Simulation summary

PBEsol+DMFT at 600 K, paramagnetic gives Co2VO6 (P-31m) (double counting: following, bands: pbesol, kelvin: 600) (remark: with its metals' d counts shifted unequally) a mass enhancement by DMFT of 1.45 and an electronic heat capacity coefficient γ by DMFT, per formula unit of 41.8 mJ/(mol K²). DFT-PBEsol predicts that NbVCo (P4122) has a volume of 13.4 Å³/atom. DFT-r2SCAN gives the (102) surface of Mn2Pt2AlSi (P21/m) a surface energy of 1.47 J/m2. DFT-r2SCAN gives NiPd5In2 (P4/mmm) a formation energy of -0.42 eV/atom. DFT-HSE06 predicts that Dy2MgS4 (I-42d) (remark: 4f levels left out) has a theoretical band gap of 3.22 eV. In the lab, Dy2MgS4 (monoclinic) shows a band gap of 2.38 eV (single crystal). DFT-r2SCAN gives the Co2RhGa4(110) surface (I4/mmm) a surface energy of 1.21 J/m2. DFT-r2SCAN predicts that NiSe (P4_2/mmc) has a volume of 18.5 Å³/atom. Experiment gives NiSe (P63/mmc) a volume of 15.55 Å³/atom (diffraction). r²SCAN+U predicts that Sr3Cr2O7 (I4/mmm) has a bulk modulus of 151 GPa. r²SCAN+rVV10 predicts that TlBaF5 (Pnma) has a volume of 14.5 Å³/atom. r²SCAN+rVV10 gives PdIn2GeTe5 (P1) a formation energy of -0.28 eV/atom. r²SCAN+U predicts that Cd2NiO3 (P-3m1) has a gain of a spin spiral over the lowest collinear order of 0.6 meV per magnetic atom, a twist of the spin spiral of 287 ° per nm, a period of the spin spiral of 13 Å and an angle from collinear of the spiral's nearest spins that turn of 88 °. DFT-r2SCAN predicts that Y10B14O3 (P-3m1) has a net magnetic moment of 0.00 μB/atom. r²SCAN+rVV10 predicts that ScSbS3 (I4/mmm) has a net magnetic moment of 0.00 μB/atom. DFT-r2SCAN gives phi-Mn3Al10 a density of 3.76 g/cm³, an energy above competing phases of -10 meV/atom, a cohesive energy of 3.73 eV/atom and a states at Fermi level of 0.33 per eV per atom. Measurements on Mn3Al10 (P63/mmc) find a density of 3.708 g/cm³ (X-ray). DFT-r2SCAN predicts that Ba3Sc2P4 (Pnnm) has a net magnetic moment of 0.00 μB/atom. r²SCAN+U+rVV10 gives Ni2Fe10O15(SeO3)2 (R32) a formation energy of -1.51 eV/atom. DFT-r2SCAN gives Lu2CdS4 (I-42d) a density of 6.08 g/cm³, an energy above competing phases of 75 meV/atom and a cohesive energy of 4.92 eV/atom. Experimentally, Lu2CdS4 (spinel, Fd-3m) has a density of 5.85 g/cm³. r²SCAN+U gives Sr4Ni2O7 (P2_1/c) a bulk modulus of 111 GPa. DFT-r2SCAN gives CaRu2O5 (Pnma) a largest atomic moment of 0.89 μB, a magnetisation of 0.00 T and a lead of parallel spins over the best other order of -118 meV per magnetic atom. DFT-r2SCAN predicts that MnPdGe2 (P2_1/m) (remark: the magnetic order is undecided) has a net magnetic moment of 0.76 μB/atom. DFT-HSE06 gives Sr2N3H (Cc) a largest atomic moment of 0.28 μB and a magnetisation of 0.00 T. DFT-r2SCAN gives Pt2TeO6 (P31m) a bulk modulus of 68 GPa. DFT-r2SCAN predicts that the La2BeAlGeSi(11-28) surface (P6_3mc) has a surface energy of 1.21 J/m2. r²SCAN+rVV10 predicts that CrSiTeO7 (P1) has a volume of 12.2 Å³/atom.